DFT results

1. Na2HfBr2I4 (C2/m): HSE06 density 4.030 g/cm^3, average nearest-neighbor distance 2.786 Å, lattice parameter a 13.02 Å, cell parameter along the b axis 8.332 Å, c lattice constant 7.607 Å, β (conventional cell) 117.1 °
2. TaNb2Pt3 (P4/mmm): PBEsol density 16.61 g/cm^3, average nearest-neighbor distance 2.789 Å, lattice parameter a 2.789 Å, c lattice constant 12.24 Å, average of the 12 shortest interatomic distances from the Pt site 2.821 Å
3. CaAg2Te2 (P-3m1): HSE06 density 6.107 g/cm^3, average nearest-neighbor distance 2.936 Å, lattice parameter a 4.612 Å, c lattice constant 7.542 Å, average of the 6 shortest interatomic distances from the Ca site 3.193 Å
4. TiCrSe2 (P-31m): PBEsol (remark: doubtful) density 6.383 g/cm^3, average nearest-neighbor distance 2.560 Å, lattice parameter a 6.021 Å, c lattice constant 6.409 Å, average nearest-neighbor distance around Ti (CN = 6) 2.572 Å, average nearest-neighbor distance around Cr (CN = 6) 2.564 Å
5. Mg3Cd4S5Se2 (R3m): r²SCAN density 3.953 g/cm^3, average nearest-neighbor distance 2.512 Å, lattice parameter a 4.154 Å, c lattice constant 70.89 Å, average of the 4 shortest interatomic distances from the Cd site 2.553 Å
6. BaMgO2 (Cmcm): r²SCAN density 5.109 g/cm^3, average nearest-neighbor distance 2.174 Å, lattice parameter a 3.484 Å, cell parameter along the b axis 12.07 Å, c lattice constant 5.985 Å, average of the 2 shortest interatomic distances from the O site 1.987 Å
7. VMnFeSn (F-43m): r²SCAN (remark: doubtful: a missing or small moment may come from starting with too little spin, or none) density 8.932 g/cm^3, average nearest-neighbor distance 2.568 Å, lattice parameter a 5.930 Å, average of the 8 shortest interatomic distances from the V site 2.568 Å
8. Ni4AuIn3 (P4/mmm): r²SCAN density 10.96 g/cm^3, average nearest-neighbor distance 2.669 Å, lattice parameter a 4.332 Å, c lattice constant 6.269 Å, mean first-shell distance at the In site 2.727 Å
9. Ga4AlN5 (I-4m2): r²SCAN density 5.584 g/cm^3, average nearest-neighbor distance 1.931 Å, lattice parameter a 3.164 Å, c lattice constant 22.33 Å, average of the 4 shortest interatomic distances from the N site 1.937 Å
10. SnZnO2 (P63mc): r2SCAN+rVV10 density 5.929 g/cm^3, average nearest-neighbor distance 2.047 Å, lattice parameter a 3.306 Å, c lattice constant 12.78 Å, mean first-shell distance at the O site 2.068 Å
11. Sn2S3Se (P3m1): rev-vdW-DF2 density 5.008 g/cm^3, average nearest-neighbor distance 2.694 Å, lattice parameter a 3.704 Å, c lattice constant 11.51 Å, average of the 6 shortest interatomic distances from the Sn site 2.705 Å
12. ScAlN2 (P3m1): PBEsol density 3.392 g/cm^3, average nearest-neighbor distance 1.940 Å, lattice parameter a 3.328 Å, c lattice constant 5.102 Å, average of the 4 shortest interatomic distances from the Sc site 2.046 Å
13. RbBeBr2Cl (Cmc21): r²SCAN density 3.148 g/cm^3, average nearest-neighbor distance 2.380 Å, lattice parameter a 7.421 Å, cell parameter along the b axis 14.00 Å, c lattice constant 5.882 Å, mean nearest-neighbor distance d_NN(Cl) 2.051 Å
14. BaMg2Sb2 (Fddd): r²SCAN density 4.283 g/cm^3, average nearest-neighbor distance 2.944 Å, lattice parameter a 9.562 Å, cell parameter along the b axis 11.80 Å, c lattice constant 11.80 Å, average of the 4 shortest interatomic distances from the Sb site 2.854 Å [experimental value: BaMg2Sb2 (Al2CaSi2 type, P-3m1): density 4.47 g/cm³ (X-ray density)]
15. RbWF6 (rubidium hexafluorotungstate(V)) (R-3): r²SCAN density 4.984 g/cm^3, average nearest-neighbor distance 2.029 Å, lattice parameter a 7.598 Å, c lattice constant 7.664 Å, average of the 6 shortest interatomic distances from the W site 1.898 Å [experimental value: a = 7.72 Å (powder X-ray diffraction)]
16. RhTi3 (Pm-3m): r²SCAN density 6.421 g/cm^3, average nearest-neighbor distance 2.825 Å, lattice parameter a 3.995 Å, average of the 12 shortest interatomic distances from the Ti site 2.825 Å
17. In2B2P3Sb (R3m): r²SCAN density 4.794 g/cm^3, average nearest-neighbor distance 2.187 Å, lattice parameter a 3.818 Å, c lattice constant 38.36 Å, mean first-shell distance at the In site 2.467 Å
18. BaAg4Sb2 (R-3m): PBEsol density 8.156 g/cm^3, average nearest-neighbor distance 2.885 Å, lattice parameter a 4.708 Å, c lattice constant 25.85 Å, average of the 14 shortest interatomic distances from the Ba site 3.660 Å
19. TaVMoP3 (Cm): r²SCAN density 7.994 g/cm^3, average nearest-neighbor distance 2.427 Å, lattice parameter a 8.535 Å, cell parameter along the b axis 3.235 Å, c lattice constant 6.464 Å, β (conventional cell) 101.7 °
20. Ti6WMoC4 (R3m): PBEsol density 6.772 g/cm^3, average nearest-neighbor distance 2.072 Å, lattice parameter a 5.990 Å, c lattice constant 14.56 Å, average of the 3 shortest interatomic distances from the W site 2.056 Å
21. RbLuSe2 (R-3m): PBEsol density 6.084 g/cm^3, average nearest-neighbor distance 2.954 Å, lattice parameter a 4.097 Å, c lattice constant 23.56 Å, average of the 6 shortest interatomic distances from the Lu site 2.815 Å [experimental value: a = 4.129, c = 23.614 Å (153 K, X-ray diffraction)]
22. WHfSi2 (Imm2): r²SCAN density 10.76 g/cm^3, average nearest-neighbor distance 2.580 Å, lattice parameter a 3.241 Å, cell parameter along the b axis 7.813 Å, c lattice constant 5.099 Å, average of the 12 shortest interatomic distances from the Hf site 2.889 Å
23. Ti3O (R-3c): r²SCAN density 4.877 g/cm^3, average nearest-neighbor distance 2.065 Å, lattice parameter a 5.131 Å, c lattice constant 14.30 Å, average of the 2 shortest interatomic distances from the Ti site 2.065 Å
24. LiAgIn2Te4 (I-4): r²SCAN density 5.264 g/cm^3, average nearest-neighbor distance 2.780 Å, lattice parameter a 6.505 Å, c lattice constant 12.74 Å, average of the 4 shortest interatomic distances from the In site 2.813 Å